Simulation summary

Task: estimate the GGA-PBEsol result for BaSrF4 in P4/nmm (+1% biaxial strain in the (001) plane) (remark: without LO-TO splitting).
Answer: ω_max(Γ) 348 cm-1

Measurements on AgAlSe2 (I-42d) find a band gap of 2.55 eV (chalcopyrite).
Q: What does GLLB-SC give for chalcopyrite silver aluminum selenide?
A: The computed bandgap energy is 2.58 eV.

Experimentally, unstrained La3NbO7 (Cmcm) has a volume of 15.01 Å³/atom (diffraction).
Q: What does GGA-PBEsol give for orthorhombic lanthanum niobium oxide La3NbO7 in Cmcm (-3.6% biaxial strain in the (001) plane)?
A: The cell volume per atom is 14.0 Å³ per atom.

Task: estimate the PBE+D3(BJ) result for PbMnI4 in R-3m (-0.5% biaxial strain in the (0001) plane).
Answer: highest spin moment of any atom 4.466 μB, elastic strain energy 0.236 meV atom⁻¹ and mean in-plane stress (negative in compression) -0.212 GPa